First-principles data

Formula	Space group	Functional	Volume [Å³ per atom]	experimental value
hexagonal CClSc2	P63/mmc, No. 194	r²SCAN+rVV10	16	-
cubic BaHgLi12	Fm-3c, No. 226	DFT (r2SCAN)	24	-
orthorhombic N4Nb2OTi	Cmc21, No. 36	DFT (r2SCAN)	12	-
tetragonal BiSrTl2	P4mm, No. 99	DFT (r2SCAN)	33	-
orthorhombic Cs3GaO4Zn	P212121, No. 19	DFT (r2SCAN)	21	-
orthorhombic Ga4Se3SnTe	Pnma, No. 62	r²SCAN+rVV10	26	-
monoclinic Br4Ge2I3La6	C2/m, No. 12	r²SCAN+rVV10	36	-
PbBr2	R-3m	r²SCAN+rVV10	35	PbBr2 (Pnma): volume = 30.32 Å³/atom (diffraction)
tetragonal AcBi2NaTe	P4/nmm, No. 129	r²SCAN+rVV10	32	-
Rb2H2TeSe	Pm	r²SCAN+rVV10	27	-
monoclinic Cl2O5W2	C2/m, No. 12	r²SCAN+D4	18	-
TlInAs2	P-4m2	r²SCAN+rVV10	29	-